Calculated properties

Task: estimate the PBEsol result for the (11-20) face of C4Si3Sn in P3m1 (6.4 Å thick).
Answer: avg. NN distance rNN 1.850 Å, film thickness t from the outermost nuclear positions 5.611 Å and shortest interatomic distance d_min 1.760 Å

Task: estimate the PBEsol result for Li3AgMg2C4O12 in P1.
Answer: D_calc 3.198 g/cm³, avg. NN distance rNN 1.498 Å, lattice parameter a 4.803 Å, length of lattice vector b 6.081 Å, unit-cell edge length c 7.765 Å and mean separation ⟨d⟩ between silver and its 3 closest neighbors 2.284 Å

Task: estimate the HSE06@PBE result for a neutral Se vacancy (site 1 of 2) in PtPdSe2S2 in P21 (24-atom cell).
Answer: theoretical largest eigenvalue gap in the neighborhood of the Fermi level 0.399 eV and theoretical E_LUMO − E_HOMO 0.399 eV

Task: estimate the PBEsol result for the (10-10) surface of Ni2In3 in P-3m1 (7.5 Å film).
Answer: surface formation energy 1.45 J/m²

Task: estimate the PET-MAD-S 1.6+D3(BJ) (machine-learned potential) result for an In substitutional on Cd (site 1 of 5) in Cd5HgS6 in Pm (1 out of 10).
Answer: substitution energy 0.27 eV

Task: estimate the PBEsol result for MgS8Sc4Zn in F-43m.
Answer: theoretical band gap 0.87 eV

Task: estimate the PBE result for the (11-20) face of GaInP2 in P3m1 (6.1 Å thick).
Answer: VBM depth below vacuum 5.52 eV

Task: estimate the MACE-MPA-0 (machine-learned potential) result for palladium in Fm-3m.
Answer: incompressibility 141 GPa
In experiments on it, the bulk modulus is 187 GPa (fcc, 298 K, annealed).

Task: estimate the PBE result for Ti substituting for Nb in LuNbSe4 in P-6m2 (under -1% of biaxial strain in the (0001) plane, 1 in 4) (remark: doubtful).
Answer: net μ_spin per cell 0.002 Bohr magnetons

Q: What does PBE give for GeSi7 in C2/m (remark: doubtful: it includes the strain energy of another functional's geometry)?
A: The E_f is 0.02 eV/atom.

Task: estimate the LDA result for a Cd substitutional on Na in NaO2Sc in R-3m (+4.5% biaxial strain in the (0001) plane, 1/7 doping) (remark: doubtful: it includes the strain energy of another functional's geometry).
Answer: substitution energy 3.19 eV

Task: estimate the PBE result for the (11-20) face of AsGa2Sb in R3m (6.3 Å thick) (remark: doubtful: the gap is so narrow that the bands may be crossed or inverted).
Answer: theoretical Eg^dir 0.372 eV
In experiments on bulk GaAs0.5Sb0.5 (alloy, F-43m), the band gap is 0.81 eV.

Q: What does LDA give for AlCo2Fe in P4/mmm?
A: The density of states within about 0.4 eV of the Fermi energy is 0.568 states/eV per atom, the spin polarization near the Fermi level is -19.94 % and the maximum spin magnetic moment on a single atom is 2.763 Bohr magnetons.
In experiments on CoFe0.5Al0.5 (Pm-3m), the ordered moment is 2.68 μB (film, 10 nm, for Fe, 300 K, XMCD sum rules).

Task: estimate the r²SCAN result for the (100) surface of MnP-type WP in Pnma (5.7 Å film).
Answer: density of states within about 0.2 eV of the Fermi energy 0.483 states/eV per atom

Task: estimate the r²SCAN result for the (010) surface of Ti2CoCu in P21/m (6.0 Å film).
Answer: density of states within about 0.2 eV of the Fermi energy 0.759 states/eV per atom

Q: What does PBE+D3(BJ) give for the (11-20) face of AlGaSb2 in R3m (8.7 Å thick)?
A: The electron affinity (EA) is 4.05 eV.

Task: estimate the r²SCAN result for the (110) face of Si4TiZr in F222 (4.2 Å thick) (remark: doubtful: it includes the strain energy of another functional's geometry).
Answer: surface formation energy 1.79 J/m²

Task: estimate the PBEsol+D3(BJ) result for the (100) face of BrIn2P in Pmn2_1 (4.1 Å thick).
Answer: electron affinity (EA) 3.96 eV

Q: What does vdW-DF-cx give for N4Nb3O4Ta in Cm (remark: doubtful)?
A: The electron effective mass is 1.50 m_e.

Task: estimate the LDA result for the (100) face of hafnium dioxide in Pca2_1 (10.4 Å thick).
Answer: VBM depth below vacuum 7.37 eV

Q: What does AM05 give for the (110) face of zinc-blende boron phosphide in F-43m (6.4 Å thick) (remark: doubtful: it includes the strain energy of another functional's geometry)?
A: The surface formation energy is 2.18 J/m².

Task: estimate the r²SCAN result for the (11-20) surface of CsLuS2 in R-3m (4.0 Å film).
Answer: avg. NN distance rNN 2.821 Å, film thickness t from the outermost nuclear positions 2.873 Å and shortest interatomic distance d_min 2.553 Å

Q: What does PBEsol give for a Sn substitutional on In in GaInO3 in R32 (1 out of 8)?
A: The lattice parameter a is 5.297 Å, the unit-cell edge length c is 13.97 Å, the mean distance between the dopant and its 6 nearest neighbours is 2.112 Å and the volumetric strain based on volume per atom is 0.922 %.

Q: What does HSEsol give for the (010) surface of B3SbAs2 in Imm2 (10.5 Å film)?
A: The VBM depth below vacuum is 5.19 eV.

Task: estimate the PBE+D3(BJ) result for NbS2Se2W in P3m1.
Answer: lattice parameter a 3.286 Å and unit-cell edge length c 12.34 Å

Task: estimate the revPBE result for C2MoSi in P3m1.
Answer: density of states within about 0.4 eV of the Fermi energy 0.409 states/eV per atom

Q: What does PBEsol give for the (100) face of tetragonal N3Nb4 (8.7 Å thick)?
A: The density of states within about 0.2 eV of the Fermi energy is 0.599 states/eV per atom.

Task: estimate the WC result for CuPt-ordered GaAlAs2 in R3m.
Answer: theoretical band gap 0.65 eV

Q: What does PBE give for a thin film exposing the (0001) face of silicon dioxide (thickness ~9 Å, Se replacing the outermost O atoms)?
A: The VBM depth below vacuum is 6.45 eV.

Q: What does SevenNet-l3i5 (machine-learned potential) give for an In substitutional on Al in vanadium aluminum carbide MAX phase (1 out of 8)?
A: The substitution energy is 0.71 eV.

Task: estimate the PBE result for AlIn2Ga2P3As2 in Cm.
Answer: D_calc 4.414 g/cm³, avg. NN distance rNN 2.446 Å, lattice parameter a 13.56 Å, length of lattice vector b 4.074 Å, unit-cell edge length c 9.988 Å and conventional unit-cell parameter β 119.4 °

Task: estimate the PBE result for Ba2Co2Mg3Zr2 in P2/m.
Answer: density of states within about 0.4 eV of the Fermi energy 0.874 states/eV per atom